DFT results

SevenNet-l3i5 (machine-learned potential) gives NaInS2 [Pna2_1] (remark: without LO-TO splitting) a highest phonon wavenumber at q = 0 (without LO–TO splitting) of 324 cm⁻¹. Experimentally, NaInS2 (rhombohedral layered, R-3m) has a highest zone-centre phonon of 293 cm⁻¹ (film, 300 K, Raman).
GFN1-xTB (tight binding) predicts that Al3P2As [P3m1] (remark: without LO-TO splitting) has a highest phonon wavenumber at q = 0 (without LO–TO splitting) of 414 cm⁻¹.
DFT-PBEsol gives rocksalt NaI (+1.2% isotropic strain within the (001) plane) (remark: without LO-TO splitting) a highest phonon wavenumber at q = 0 (without LO–TO splitting) of 126 cm⁻¹. As measured, NaI (Fm-3m) has a highest zone-centre phonon of 115 cm⁻¹ (film, far-infrared transmission).
DFT-PBEsol gives IrAl2 [I4/mmm] (remark: without LO-TO splitting) a highest phonon wavenumber at q = 0 (without LO–TO splitting) of 449 cm⁻¹.
DFT-r2SCAN predicts that purple plague (AuAl2) [Fm-3m] (-0.5% uniaxial strain along [111]) (remark: without LO-TO splitting) has a highest phonon wavenumber at q = 0 (without LO–TO splitting) of 266 cm⁻¹.
DFT-r2SCAN predicts that 4H-SiC (+2% uniaxial deformation along [0001]) (remark: without LO-TO splitting) has a highest phonon wavenumber at q = 0 (without LO–TO splitting) of 897 cm⁻¹. Measurements on unstrained SiC (3C (zinc blende), F-43m) find a highest zone-centre phonon of 797.5 cm⁻¹ (292 K, FTIR reflectance).
DFT-PBEsol gives Au6InSn [P4/mmm] (remark: without LO-TO splitting) a highest phonon wavenumber at q = 0 (without LO–TO splitting) of 153 cm⁻¹.
PET-OMat-S (machine-learned potential) predicts that TiV3O6 [R3] (remark: without LO-TO splitting) has a highest phonon wavenumber at q = 0 (without LO–TO splitting) of 617 cm⁻¹.
MACE-MPA-0 (machine-learned potential) predicts that Sn3Zn2O5 [I4/mmm] (remark: without LO-TO splitting) has a highest phonon wavenumber at q = 0 (without LO–TO splitting) of 529 cm⁻¹.
DFT-PBEsol gives rock-salt TiC [Fm-3m] (at 6 GPa) (remark: without LO-TO splitting) a highest phonon wavenumber at q = 0 (without LO–TO splitting) of 563 cm⁻¹.
DFT-r2SCAN gives Cu3Sn [P6_3/mmc] (-1.5% uniaxial deformation along [1-100]) (remark: doubtful: the k-mesh, or the interpolation on it, may be too coarse; without LO-TO splitting) a highest phonon wavenumber at q = 0 (without LO–TO splitting) of 224 cm⁻¹.
DFT-PBEsol gives CdZnO2 [R3m] (+1% isotropic strain within the (0001) plane) (remark: without LO-TO splitting) a highest phonon wavenumber at q = 0 (without LO–TO splitting) of 550 cm⁻¹.
PET-OMat-S (machine-learned potential) predicts that Hf3V2CN4 [R3m] (remark: without LO-TO splitting) has a highest phonon wavenumber at q = 0 (without LO–TO splitting) of 634 cm⁻¹.
optB88-vdW predicts that Li2GeMoO6 [R-3] (remark: without LO-TO splitting) has a highest phonon wavenumber at q = 0 (without LO–TO splitting) of 824 cm⁻¹.
PET-OMat-S (machine-learned potential) predicts that Ag5CuSn2 [Pmm2] (remark: without LO-TO splitting) has a highest phonon wavenumber at q = 0 (without LO–TO splitting) of 147 cm⁻¹.
PET-OMat-S (machine-learned potential) gives IrPtSi2 [Pmm2] (remark: without LO-TO splitting) a highest phonon wavenumber at q = 0 (without LO–TO splitting) of 370 cm⁻¹.